{"formula": "TaVO5", "sg": "Cc", "xc": "r2SCAN+U", "volume [Å³/atom]": 11, "measured": "TaVO5 (Pnma): volume = 16.19 Å³/atom (diffraction)"}
{"formula": "barium aluminosilicate", "sg": "P2_1/c", "xc": "r2SCAN", "shear modulus [GPa]": 39, "Young's modulus [GPa]": 98, "measured": "BaAl2Si2O8 (celsian, C2/c): Young's modulus = 100 GPa (ceramic)"}
{"formula": "Mg2BiI", "sg": "I-42d", "xc": "r2SCAN", "density [g/cm³]": 4.26, "energy above competing phases [meV/atom]": 136, "cohesive energy [eV/atom]": 2.27}
{"formula": "Pb2In2S5", "sg": "C2/m", "case": "(101) surface", "xc": "r2SCAN", "surface energy [J/m2]": 0.3}
{"formula": "Mo2NH", "sg": "I4_1/amd", "xc": "r2SCAN", "volume [Å³/atom]": 9}
{"formula": "In4S5", "sg": "R-3m", "xc": "r2SCAN+rVV10, for the best-conducting or the mean polarisation", "energy of the lowest plasmon for the best-conducting or the mean polarisation [eV]": 1.76}
{"formula": "Cs7Cu7O12(O2)2", "sg": "Cmcm", "xc": "r2SCAN+U", "shear modulus [GPa]": 5, "Young's modulus [GPa]": 15}
{"formula": "Cs3Au7", "sg": "Cmmm", "xc": "r2SCAN+rVV10", "formation energy [eV/atom]": -0.3}
{"formula": "Pb3MoO6", "sg": "P-1", "case": "(10-1) surface", "xc": "r2SCAN", "surface energy [J/m2]": 0.3}
{"formula": "Ta6Fe7", "sg": "R-3m", "xc": "r2SCAN", "largest atomic moment [μB]": 2.60, "magnetisation [T]": 0.00, "size of the spin polarisation at Fermi level [%]": 0.00, "lead of parallel spins over the best other order [meV per magnetic atom]": -16}
{"formula": "Mg8Ti3NbCO7N4", "sg": "P3m1", "xc": "r2SCAN", "width of the clear window above the lowest plasmon [eV]": 0.00, "width of the hyperbolic range of photon energy [eV]": 0.31, "chroma C*": 11, "lightness L*": 39, "redness a*": 5, "yellowness b*": -9}
{"formula": "Sc3AlB4N2", "sg": "R-3m", "xc": "r2SCAN", "net magnetic moment [μB/atom]": 0.0}
{"formula": "ZnGaAlGeN4", "sg": "Pc", "xc": "r2SCAN's bands fitted to HSE06's (with spin-orbit coupling)", "band gap of the bands used, in HSE06 with spin-orbit coupling, negative for an overlap [eV]": 3.87}
{"formula": "TcRu2RhB4", "sg": "P-6m2", "xc": "PBEsol", "net magnetic moment [μB/atom]": 0.0}
{"formula": "CdZnS2", "sg": "I-42d", "xc": "HSE06+D3", "net magnetic moment [μB/atom]": 0.0}
{"formula": "Nb2C", "sg": "P-3m1", "xc": "PBEsol", "resistivity at 300 K of a square wire 8 nm wide [μΩ cm]": 60.0}
{"formula": "BaTa4O8", "sg": "P-6m2", "xc": "r2SCAN", "calculated band gap [eV]": 0.0}
{"formula": "calcium digermanide", "sg": "P-3m1", "xc": "r2SCAN", "formation energy [eV/atom]": -0.5}
{"formula": "LiBe2InTe4", "sg": "I-42m", "case": "wavelength: 470, thickness: 400, diameter: 20, bias: 0.8, gap: HSE06, bands: semilocal", "xc": "a photodiode's simulation (drift-diffusion, with HSE06's gap and AMSET on r2SCAN's bands)", "photodiode bandwidth [GHz]": 33.08, "quantum efficiency at 470 nm [%]": 99, "bandwidth-efficiency product [GHz]": 32.68, "saturation current density [A/cm²]": 4556.9}
{"formula": "silicon carbide", "sg": "P-3m1", "xc": "r2SCAN", "formation energy [eV/atom]": -0.2, "measured": "SiC (phase not stated): formation enthalpy = -65.3 kJ/mol (298 K)"}
{"formula": "Fe3CoSi4", "sg": "P1", "xc": "r2SCAN", "net magnetic moment [μB/atom]": 0.4}
{"formula": "BaMgCdAs2", "sg": "Cmme", "xc": "HSE06+D3", "formation energy [eV/atom]": -0.9}
{"formula": "molybdenum(VI) oxide-II", "sg": "P2_1/m", "xc": "the Bethe-Salpeter equation (on r2SCAN's bands)", "binding energy of the lowest singlet exciton by the Bethe-Salpeter equation [eV]": 0.976, "height of the lowest singlet exciton above the lowest triplet [meV]": 247.7, "best-polarised oscillator strength of the first bright exciton [per nm³]": 0.4, "total oscillator strength of the first bright exciton [per nm³]": 0.14, "separation of the lowest singlet from the first that isn't dark [meV]": 0.000, "height of the first bright exciton above the lowest singlet [meV]": 0.000}
{"formula": "MgB2C2", "sg": "Pbcn", "xc": "r2SCAN", "shear modulus [GPa]": 111, "Young's modulus [GPa]": 272}